Computed values

Formula	Space group	System	Theory	Remark	Result	measured
ZrNbTe4	C2/m	-	rev-vdW-DF2	-	net moment 0.00 μB/atom	-
melilite-type Ba2ZnGe2O7	-	-	perturbation theory (r²SCAN)	-	electronic permittivity, as AMSET was given it 3.1	-
Mn2BeB2	Cmmm	-	r2SCAN	-	volume 8.3 Å³/atom	-
NdFeO3	Pnma	-	r2SCAN	-	energy of formation -2.76 eV/atom	formation enthalpy = -1362 kJ/mol (298.15 K)
CuGa3P2Se2	Fmm2	-	r2SCAN	-	electronic permittivity by r2SCAN 9.72	-
Sc2(SO4)2(SeO4)	Pc	-	r²SCAN+rVV10	-	shear modulus 30 GPa; Young's modulus 71 GPa	-
NaNdO2	I4_1/amd	-	full matrix elements in PBEsol, on HSE06's bands	-	electron mobility from full matrix elements 86 cm²/(V s)	-
TlY2CuS4	Cmcm	-	HSE06	-	net moment 0.00 μB/atom	-
InSn2Te3	P-3m1	-	r2SCAN	-	energy of formation -0.29 eV/atom	-
ErAgTe2	P-421m	temperature: 300	Boltzmann equation in the hybrid HSE06	-	mean lattice thermal conductivity at 300 K by the Boltzmann equation in HSE06 1.23 W/(m K); lattice thermal conductivity in its worst direction at 300 K by the Boltzmann equation in HSE06 1.22 W/(m K); ratio of the best direction's lattice thermal conductivity to the worst's at 300 K by the Boltzmann equation in HSE06 1.01; mean width of the phonons, as a share of their frequency, at 300 K by the Boltzmann equation in HSE06 4.70 %; share of the lattice thermal conductivity that is tunnelling between modes at 300 K by the Boltzmann equation in HSE06 12.00 %	-
HfN(10-10) slab	P6_3/mmc	-	r2SCAN	-	work function 3.28 eV	HfN (Fm-3m): work function = 3.7 eV
2H-WSe2	-	-	r²SCAN+rVV10	-	volume 20.7 Å³/atom	volume = 20.26 Å³/atom (diffraction)
1T-GeTe2	P-3m1	-	r²SCAN+rVV10	-	volume 28.4 Å³/atom	-
Ba3Zn2P4	C2/m	-	r²SCAN+rVV10	-	shear modulus 32 GPa; Young's modulus 81 GPa	-
double perovskite Ba2NiMoO6	Fm-3m	-	r²SCAN+U	-	Debye mean of the sound speeds 3.77 km/s; highest sound speed in any direction 6.33 km/s; lowest sound speed in any direction 2.97 km/s; acoustic impedance of a polycrystal 40.4 MRayl; least lattice thermal conductivity at 300 K by Cahill's model 1.10 W/(m K)	-
SrMg3SiN4	I4_1/a	-	r²SCANh	-	calculated least direct gap 4.22 eV; calculated band gap with spin-orbit coupling 3.87 eV; density 3.64 g/cm³; energy above competing phases -49 meV/atom	band gap = 3.9 eV (approximate)
Cd2ZnSe3	Imm2	-	Boltzmann equation in r²SCAN+rVV10	-	share of the lattice thermal conductivity that is tunnelling between modes at 300 K by the Boltzmann equation in r2SCAN 1.94 %; ratio of the best direction's lattice thermal conductivity to the worst's at 300 K by the Boltzmann equation in r2SCAN 1.17; lattice thermal conductivity in its worst direction at 300 K by the Boltzmann equation in r2SCAN 4.71 W/(m K); mean width of the phonons, as a share of their frequency, at 300 K by the Boltzmann equation in r2SCAN 2.32 %; mean lattice thermal conductivity in r2SCAN with dispersion forces at 300 K 5.08 W/(m K)	Cd2ZnSe3 (alloy, P63mc): thermal conductivity = 2.449 W/(m K) (295 K, photopyroelectric diffusivity and effusivity)
ScCuSi	Pnma	-	r2SCAN	-	phonon-limited resistivity at 300 K along the best direction in r2SCAN 39.83 μΩ cm	-
Zn5TeSe4(11-22) slab	P3m1	-	r²SCAN+rVV10	perhaps lowered by a distortion	surface energy 0.56 J/m2	-
Li3Ir2In3	R3m	-	r2SCAN	-	volume 16.4 Å³/atom	-
Zn2SnSiP4	I-4	-	full matrix elements in PBEsol, on HSE06's bands	-	hole mobility from full matrix elements 230 cm²/(V s)	-
MgFeGe2O6	C2/c	-	r²SCAN+U	-	energy of formation -2.11 eV/atom	-
Mg3(BO3)F3	P6_3/m	-	r2SCAN	-	energy of formation -3.36 eV/atom	-
Zn2V2O7	P2_1/c	-	HSE06	-	calculated least direct gap 4.47 eV	-
Pr2Ni2Cd	P4/mbm	-	r2SCAN	-	volume 21.8 Å³/atom	volume = 21.60 Å³/atom (diffraction)
Cu2SiTe3	Cc	-	HSE06	-	calculated least direct gap 0.95 eV	-
NiCu2Zn	P4/mmm	-	r2SCAN	-	product of λ and the phonons' mean square energy in r2SCAN, with any correction for spin-orbit coupling 47 meV²; logarithmic mean energy of the phonons that couple 18.0 meV	-
ScRh3B	Pm-3m	-	r2SCAN	-	energy of formation -0.80 eV/atom	-
Pb3O4	P42/mbc	-	r²SCANh, of the electrons alone, at long wavelengths	-	birefringence 0.037; refractive index 2.223	size of the birefringence = 0.01 (tetragonal, at 589 nm), refractive index = 2.42 (at 589 nm)
Ra5Nb2O10(111) slab	Cmc2_1	-	r2SCAN	may be polar	surface energy 0.72 J/m2	-
In2Ga(211) slab	I4/mcm	-	r²SCAN+rVV10	perhaps lowered by a distortion	surface energy 0.56 J/m2	-
Cd2SeS	I-42d	carriers: both	a thermal average over PBEsol's bands (fitted to HSE06's, with spin-orbit coupling)	-	holes' conductivity mass on HSE06's bands 0.871 mₑ	-